First-principles data

Q: What does r2SCAN give for NbZr2SiC4 (P3m1)?
A: The D_calc is 5.089 g/cm^3, the mean nearest-neighbour distance is 2.039 Å, the a-axis length is 3.410 Å, the unit-cell parameter c is 11.39 Å and the average nearest-neighbor distance at the 4-coordinate Zr site is 2.169 Å.

Task: estimate the r2SCAN result for Ti4CoCu3 (I4mm).
Answer: DOS within ~0.2 eV of EF 0.791 states/eV per atom

Q: What does HSE06+D3 give for monoclinic HfPt2S2Se4 (Cm)?
A: The volume per atom is 22 A^3/atom.

Q: What does SCAN give for cubic SrSiS3 (Pm-3m) (remark: doubtful: it includes the strain energy of another functional's geometry)?
A: The formation enthalpy is -1.1 eV per atom.

Task: estimate the PBEsol result for tetragonal WCrO6 (P4/nmm) (5 GPa) (remark: doubtful: the cell isn't fully relaxed).
Answer: DOS within ~0.4 eV of EF 0.133 states/eV per atom

Task: estimate the HSE06+D3 result for C18H10Cl2O2S2 (P-1) (at 2 GPa).
Answer: a-axis length 3.698 Å, unit-cell parameter b 8.556 Å, unit-cell parameter c 11.00 Å, D_calc 1.887 g/cm^3, mean nearest-neighbour distance 1.262 Å and minimum distance from O to its nearest neighbors 1.224 Å
Measurements on C18H10Cl2O2S2 (P-1) find a = 3.861, b = 8.825, c = 11.232 Å (single crystal, 130 K, single-crystal X-ray diffraction, on the paper's own axes).

Q: What does HSE06 give for rhombohedral Na3SbF6 (R3)?
A: The me* is 1.11 m_e.

Q: What does PET-OMat-S (machine-learned potential) give for trigonal Fe5S6 (P-31c)?
A: The volume per atom is 13 A^3/atom.

Q: What does HSE06 give for C40 TaSi2 (P6422)?
A: The DOS within ~0.2 eV of EF is 0.252 states/eV per atom.

Task: estimate the r2SCAN result for tetragonal ScPt5Sb (P4/mmm) (uniaxial strain ε = +1.2% along [100]).
Answer: unit-cell parameter c 7.450 Å, D_calc 15.61 g/cm^3, mean nearest-neighbour distance 2.717 Å, minimum distance from Sc to its nearest neighbors 2.799 Å, first-shell Sc bond distance (max.) 2.855 Å and mean lateral strain ε_lat -0.420 %

Task: estimate the PBEsol result for rhombohedral Pt2Cu2Al (R-3m) (remark: without LO-TO splitting).
Answer: highest optical phonon frequency at Γ 326 cm-1

Q: What does r²SCAN-L give for Ga2AlAs3 (F222)?
A: The DOS within ~0.2 eV of EF is 0.347 states/eV per atom.

Task: estimate the PBEsol result for MAX-phase Mo2GaC (under uniaxial strain of -2.4% in the [0001] direction, other dimensions fixed).
Answer: DOS within ~0.2 eV of EF 0.541 states/eV per atom, strain energy 7.744 meV per atom and σ (uniaxial, tension positive) -8.087 GPa

Q: What does PBEsol give for orthorhombic Cu3AsTe4 (Pmn21)?
A: The theoretical band-gap energy is 0.0 eV.

Q: What does PET-OMat-S+D3(BJ) (machine-learned potential) give for KNaBeGeCl6 (R3) (-2% biaxial strain in the (0001) plane)?
A: The strain energy is 1.446 meV per atom and the average in-plane stress (tensile positive) is -0.436 GPa.

Task: estimate the PET-OMat-S (machine-learned potential) result for tetragonal Na2LaReN4 (I-4) (remark: without LO-TO splitting).
Answer: highest optical phonon frequency at Γ 920 cm-1

Q: What does r2SCAN give for monoclinic Zr3PdSi3 (C2/m) (under biaxial strain of +3% in the (001) plane)?
A: The a-axis length is 10.48 Å, the unit-cell parameter b is 4.022 Å, the unit-cell parameter c is 12.78 Å, the D_calc is 6.139 g/cm^3, the mean nearest-neighbour distance is 2.570 Å and the minimum distance from Pd to its nearest neighbors is 2.435 Å.

Q: What does AM05 give for rhombohedral CoCu2In4 (R-3m) (remark: doubtful: it includes the strain energy of another functional's geometry)?
A: The formation enthalpy is 0.2 eV per atom.

Q: What does r2SCAN give for tetragonal NdIrSb (I41md)?
A: The total magnetic moment per atom is 1.0 μ_B/atom.

Task: estimate the PBEsol result for SrMg2Sb2O8 (R-3).
Answer: volume per atom 13 A^3/atom

Task: estimate the MACE-MPA-0 (machine-learned potential) result for monoclinic ordered Ba0.75Sr0.25PdTe (C2).
Answer: volume per atom 30 A^3/atom

Q: What does PBEsol give for tetragonal CrCuPd6 (P4/mmm) (remark: not the ground state)?
A: The incompressibility is 192 GPa.

Task: estimate the MACE-MPA-0 (machine-learned potential) result for B2 NiHf (Pm-3m).
Answer: structural energy difference relative to the P31m form 2.210 meV per atom

Q: What does HSE06 give for tetragonal Cu2CdSnTe4 (I-42m) (uniaxial strain ε = +1% along [110])?
A: The theoretical band-gap energy is 0.6 eV.

Q: What does HSE06 give for tetragonal La2Ni4CuSi3 (P-4m2) (under biaxial strain of -1.5% in the (110) plane)?
A: The theoretical band-gap energy is 0.0 eV.

Q: What does HSE06 give for hexagonal MgNi2Al (P63/mmc)?
A: The volume per atom is 14 A^3/atom.

Q: What does r2SCAN give for trigonal ordered Bi2Se0.5S0.5 (P-3m1)?
A: The DOS within ~0.4 eV of EF is 0.452 states/eV per atom.

Q: What does PBEsol give for monoclinic Co2Ni3Pd3 (P2/m) (under uniaxial strain of +2% in the [010] direction, other dimensions fixed)?
A: The mean nearest-neighbour distance is 2.522 Å, the minimum distance from Ni to its nearest neighbors is 2.488 Å and the first-shell Ni bond distance (max.) is 2.741 Å.

Q: What does DD-PBE0+SOC give for triclinic C18H12IN3O3 (P-1)?
A: The theoretical direct gap Eg,dir is 4.136 eV.

Q: What does TASK give for tetragonal Np2Rh2Sn (P4/mbm) (uniaxial strain ε = +1% along [001])?
A: The theoretical band-gap energy is 0.0 eV.

Q: What does r2SCAN give for rhombohedral NbCo3NiAg (R3m) (2 GPa)?
A: The volume per atom is 13 A^3/atom.

Task: estimate the mBEEF result for hexagonal Hf2InO (P63/mmc).
Answer: theoretical band-gap energy 0.0 eV